First-principles data

When MgTe in F-43m is calculated with DFT-PBEsol, the calculated maximum bandgap in the neighbourhood of the Fermi energy is 2.345 eV and the calculated E_LUMO − E_HOMO is 2.345 eV. Measurements on it find a band gap of 3.67 eV (2 K).
We ran DD-RSH-CAM on Fe substituting for Hf in cotunnite HfO2 in Pnma (1 in 8) (remark: doubtful) and found that its calculated maximum bandgap in the neighbourhood of the Fermi energy is 2.397 eV. Experiment gives undoped HfO2 (phase not stated) a band gap of 6.0 eV.
We ran HSE06@PBE on Pb3Sn2SeTe4 in Cm and found that its calculated maximum bandgap in the neighbourhood of the Fermi energy is 0.541 eV and its calculated E_LUMO − E_HOMO is 0.541 eV.
We ran DSH on Y2Si2O7 in P21/m and found that its calculated maximum bandgap in the neighbourhood of the Fermi energy is 9.035 eV and its calculated E_LUMO − E_HOMO is 9.035 eV.
We ran DFT-HSE06 on neutral interstitial zinc in Cd2SSe2Zn in No. 6 (simulation box of 48 atoms) and found that its calculated maximum bandgap in the neighbourhood of the Fermi energy is 1.017 eV and its calculated E_LUMO − E_HOMO is 1.017 eV.
We ran DFT-r2SCAN on a bromine atom occupying a nitrogen lattice site in CCuNS in No. 186 (substitution level 1/8) and found that its calculated maximum bandgap in the neighbourhood of the Fermi energy is 1.089 eV and its calculated E_LUMO − E_HOMO is 1.089 eV. As measured, undoped CCuNS (P63mc) has a band gap of 3.6 eV.
When P substituting for S (next to 2 Co, 1 Cr and 1 Mg) in MgCoCrS4 in Imma (1 in 16) is calculated with HISS (remark: doubtful: the run may have ended in a false, metastable or unconverged electronic or spin state), the calculated maximum bandgap in the neighbourhood of the Fermi energy is 1.016 eV, the calculated E_LUMO − E_HOMO is 1.016 eV, the net magnetic moment of the simulation cell (spin only) is 13 μB and the maximum local spin moment is 3.050 μB.
We ran DFT-PBEsol on an yttrium atom occupying a barium lattice site in Ba3NaO6Ru in No. 167 (substitution level 1/12) (remark: not the ground state) and found that its calculated maximum bandgap in the neighbourhood of the Fermi energy is 0.342 eV and its calculated E_LUMO − E_HOMO is 0.000 eV.
We ran r2SCAN+rVV10 on Sn substituting for Ga in Ag2Ga2S3Te in C2 (1 in 8) and found that its calculated maximum bandgap in the neighbourhood of the Fermi energy is 0.604 eV and its calculated E_LUMO − E_HOMO is 0.000 eV.
When Na substituting for Si in stishovite (SiO2) in P42/mnm (12.5% Na) is calculated with mBJ, the calculated maximum bandgap in the neighbourhood of the Fermi energy is 4.160 eV and the calculated E_LUMO − E_HOMO is 0.000 eV. In the lab, undoped SiO2 (P42/mnm) shows an optical gap of 8.75 eV (single crystal, 290 K, optical absorption threshold).
We ran DD-RSH-CAM on Cd4STe5Zn2 in No. 1 and found that its calculated maximum bandgap in the neighbourhood of the Fermi energy is 1.746 eV and its calculated E_LUMO − E_HOMO is 1.746 eV.
We ran DSH on Al6P3As2Sb in Cm and found that its calculated maximum bandgap in the neighbourhood of the Fermi energy is 1.713 eV and its calculated E_LUMO − E_HOMO is 1.713 eV.
When a selenium atom occupying an arsenic lattice site (site 1 of 2) in AsGa3P2 in No. 146 (substitution level 1/4) is calculated with DFT-PBEsol, the calculated maximum bandgap in the neighbourhood of the Fermi energy is 0.856 eV and the calculated E_LUMO − E_HOMO is 0.000 eV.
When neutral interstitial sulfur in Cd2Hg2MgS5 in No. 44 (simulation box of 30 atoms) is calculated with DFT-HSE06, the calculated maximum bandgap in the neighbourhood of the Fermi energy is 1.471 eV and the calculated E_LUMO − E_HOMO is 1.471 eV.
We ran HSEsol on a nitrogen atom occupying an oxygen lattice site (site 4 of 5) in BaO7SrTa2 in No. 71 (substitution level 1/28) and found that its calculated maximum bandgap in the neighbourhood of the Fermi energy is 2.308 eV, its calculated E_LUMO − E_HOMO is 2.308 eV, its net magnetic moment of the simulation cell (spin only) is 1 μB and its maximum local spin moment is 0.669 μB.
When F6Rb3Rh in No. 2 is calculated with DFT-HSE06, the calculated maximum bandgap in the neighbourhood of the Fermi energy is 4.738 eV and the calculated E_LUMO − E_HOMO is 4.738 eV.